Calculated properties

Calculations on ordered Sn0.5Si0.5O2 (space group P-6m2) with GW (G0W0@PBE) yield a computed minimum direct energy gap of 5.901 eV.

With r²SCAN, we obtain for CsCl-type AgLa (ε_biax = -1% in the (001) plane) a DOS within ~0.2 eV of E_F of 0.886 states/eV per atom and an avg. Fermi velocity v_F of 5.203 10⁵ m/s.

With GGA-PBEsol, we obtain for tetragonal yttrium oxide chloride (ε_biax = -1.5% in the (001) plane) (remark: doubtful) a hole conductivity effective mass (directional harmonic mean) of 0.943 m₀.

With TPSS, we obtain for Co2PtNi9 (space group P4/mmm) a DOS within ~0.4 eV of E_F of 1.315 states/eV per atom, a spin polarisation near the Fermi level of -67.79 % and a maximum site-projected spin moment of 1.867 μ_B.

When SnTe (Fm-3m) at ambient pressure is measured, the volume is 31.45 Å³/atom (diffraction). Calculations on rock-salt stannous telluride (space group Fm-3m) (at a pressure of 0.5 GPa) with r²SCAN yield a volume of 31.8 Å³/atom.

Calculations on MgCuPCl (space group R3m) with DFT-LDA (remark: doubtful: it includes the strain energy of another functional's geometry) yield a ΔE_f of -0.73 eV/atom.

Measurements on unstrained TiO2 (P42/mnm) find a volume of 10.41 Å³/atom (diffraction). Calculations on titanium(IV) oxide-II (space group Pbcn) (ε_biax = -1.5% in the (100) plane) with GGA-PBE yield a volume of 10.3 Å³/atom.

In experiments on MnSO4 (Cmcm), a = 5.267, b = 8.046, c = 6.848 Å (diffraction, on the paper's own axes) and the density is 3.46 g/cm³ (α, X-ray density, from lattice constants). Calculations on alpha-manganous sulfate with GGA-PBE yield an a of 5.325 Å, a b of 8.177 Å, a cell parameter along the c axis of 6.923 Å, a mass density of 3.327 g/cm^3, an average distance from each atom to its closest neighbor of 1.590 Å and a shortest bond length from S to its first coordination sphere of 1.473 Å.

With DFT-LDA, we obtain for Ga2PAs (space group Cmm2) a hole conductivity effective mass (directional harmonic mean) of 0.138 m₀.

Calculations on Mg4ZrSnO8 (space group P2/m) (+1.5% biaxial strain in the (001) plane) with MACE-MPA-0+D3(BJ) (machine-learned potential) yield a strain energy of 3.989 meV per atom and a mean in-plane stress (negative in compression) of 3.585 GPa.

Calculations on W2MoO9 (space group Cmmm) (+2.4% biaxial strain in the (001) plane) with GGA-PBEsol (remark: doubtful: the gap is so narrow that the bands may be inverted) yield a hole conductivity effective mass (directional harmonic mean) of 1.882 m₀.

With MACE-MPA-0 (machine-learned potential), we obtain for ordered AlP0.25As0.75 (space group I-42m) a K_0 of 89 GPa.

Calculations on LaY3Pt4Bi4 (space group Cm) (ε_biax = +2.4% in the (001) plane) with GGA-PBEsol yield a volume of 25.8 Å³/atom.

Calculations on L21 ZnCo2Ge with SevenNet-l3i5 (machine-learned potential) yield a volume of 11.8 Å³/atom.

With GGA-PBEsol, we obtain for MnFe3Pt2Pd2 (space group Pmmm) a volume of 13.5 Å³/atom.

With r²SCAN, we obtain for GaAlNAs (space group P3m1) (-2% biaxial strain in the (0001) plane) an a of 3.511 Å, a cell parameter along the c axis of 6.006 Å, a mass density of 4.808 g/cm^3, an average distance from each atom to its closest neighbor of 2.046 Å, a shortest bond length from N to its first coordination sphere of 1.876 Å and a distance from N to its farthest first-shell neighbor of 1.876 Å.